DFT results

- Mg(ClO2)2 (magnesium chlorite) (P2_1/c, No. 14): r2SCAN+rVV10 volume per atom 13.7 Å³ per atom
- AlIn2Lu (P4/mmm, No. 123): DFT-r2SCAN volume per atom 21.8 Å³ per atom
- CsBi2CuS4 (Cmc21): r2SCAN+rVV10 volume per atom 25.9 Å³ per atom [measured: volume 26.35 Å³/atom (diffraction)]
- TaPtTe5 (Cmcm): r2SCAN+rVV10 current spin polarization (I_maj − I_min)/(I_maj + I_min) 0.0 %, r.m.s. velocity on the Fermi surface 7.28 10⁵ m/s, lowest Drude plasma frequency in any crystal direction 0.92 eV, ρλ figure of merit 39.8 10⁻¹⁶ Ω m², minimum ρλ over the transport axes 23.1 10⁻¹⁶ Ω m², ρ0λ along the worst transport axis 296.6 10⁻¹⁶ Ω m²